Cd₃Zn₂Se₅ (space group R3m, rhombohedral), +0.5% equibiaxial strain in (112̄0); DFT-PBEsol; directional harmonic mean hole mass ⟨1/mh*⟩⁻¹: 0.184 m_e; strain energy per atom: 0.270 meV per atom; average in-plane stress (tensile positive): 0.456 GPa
CaMg₂Bi₂ (space group P3̄m1, trigonal), [0001] axis strained uniaxially by +3%; LDA (VWN); directional harmonic mean hole mass ⟨1/mh*⟩⁻¹: 0.076 m_e; vs experiment: unstrained CaMg2Bi2 (P-3m1): hole mass = 0.46 m_e (single crystal, density-of-states mass from room-temperature Seebeck and Hall data)
ZnSiN₂ (zinc silicon nitride) (space group P3m1, trigonal); mBJ; directional harmonic mean hole mass ⟨1/mh*⟩⁻¹: 0.851 m_e
Li₂MnF₆ (lithium hexafluoromanganate(IV)) (space group P3̄m1, trigonal), +2% biaxial strain in (0001), no Poisson relaxation; DFT-PBEsol (remark: doubtful); directional harmonic mean hole mass ⟨1/mh*⟩⁻¹: 5.668 m_e
GaAl₇As₄Sb₄ (space group Cm, monoclinic), +3% biaxial strain in (100), no Poisson relaxation; optB88-vdW; directional harmonic mean hole mass ⟨1/mh*⟩⁻¹: 0.146 m_e
Sn2S3Se (space group Imm2), -1.2% uniaxial strain along [100]; GLLB-SC (remark: doubtful); directional harmonic mean hole mass ⟨1/mh*⟩⁻¹: 0.571 m_e
ThGeO₄ (thorium orthogermanate) (space group I4₁/a, tetragonal), +1.5% equibiaxial strain in (001); r2SCAN+D3(BJ) (remark: doubtful); directional harmonic mean hole mass ⟨1/mh*⟩⁻¹: 1.732 m_e
cubic strontium titanium trioxide, -0.75% equibiaxial strain in (001); DFT-r2SCAN (remark: doubtful); directional harmonic mean hole mass ⟨1/mh*⟩⁻¹: 1.191 m_e
BiSb₃Se₃Te₃, 2D sheet; GLLB-SC (remark: doubtful); directional harmonic mean hole mass ⟨1/mh*⟩⁻¹: 0.301 m_e
Cu6Hg3As4S12 (space group R3); DFT-r2SCAN; directional harmonic mean hole mass ⟨1/mh*⟩⁻¹: 0.290 m_e
ScPb2NbO6 (space group Amm2), -1.5% biaxial strain in the (001) plane; MS2; directional harmonic mean hole mass ⟨1/mh*⟩⁻¹: 0.554 m_e; strain energy per atom: 5.478 meV per atom; average in-plane stress (tensile positive): -4.015 GPa
Rb₃NbO₈ (space group I4̄2m, tetragonal); revTPSS (remark: doubtful); directional harmonic mean hole mass ⟨1/mh*⟩⁻¹: 4.545 m_e
ZnTe (zinc telluride), +3.6% biaxial strain in (001), no Poisson relaxation; PBEsol+D3; directional harmonic mean hole mass ⟨1/mh*⟩⁻¹: 0.122 m_e; vs experiment: unstrained ZnTe (zincblende, F-43m): hole mass = 0.6 m_e
WMoS₂Se₂ (space group P6̄m2, hexagonal); DFT (LDA); directional harmonic mean hole mass ⟨1/mh*⟩⁻¹: 0.715 m_e
CdZn3O4 (space group Cm), +2% uniaxial strain along [100], other dimensions held; PBE+D3(BJ); directional harmonic mean hole mass ⟨1/mh*⟩⁻¹: 0.296 m_e
Sc2GaAlO6 (space group Cm); LAK (remark: doubtful); directional harmonic mean hole mass ⟨1/mh*⟩⁻¹: 1.855 m_e
SiBr₄ (silicon(IV) bromide) (space group P2₁/c, monoclinic), [001] axis strained uniaxially by +0.75%; r2SCAN+D3(BJ); directional harmonic mean hole mass ⟨1/mh*⟩⁻¹: 2.410 m_e
Al₃BAs₄ (space group R3m, rhombohedral); SCAN; directional harmonic mean hole mass ⟨1/mh*⟩⁻¹: 0.227 m_e
Sc5Al3N8 (space group P3m1); DFT (LDA); directional harmonic mean hole mass ⟨1/mh*⟩⁻¹: 0.440 m_e
CsKMgSe2 (space group P-4m2), at 1.5 GPa; DFT-r2SCAN (remark: doubtful); directional harmonic mean hole mass ⟨1/mh*⟩⁻¹: 1.386 m_e
MgZnSi2O6 (space group R3); optB88-vdW+U (remark: doubtful); directional harmonic mean hole mass ⟨1/mh*⟩⁻¹: 2.540 m_e
KBiHf2O6 (space group Fm-3m); DFT-r2SCAN (remark: doubtful); directional harmonic mean hole mass ⟨1/mh*⟩⁻¹: 1.621 m_e
KNaNb₂O₆ (NKN) (space group R3m, rhombohedral); DFT-r2SCAN (remark: doubtful); directional harmonic mean hole mass ⟨1/mh*⟩⁻¹: 1.659 m_e
CdF₂ (cadmium difluoride) (space group Pbcn, orthorhombic); DFT-PBE (remark: doubtful); directional harmonic mean hole mass ⟨1/mh*⟩⁻¹: 2.834 m_e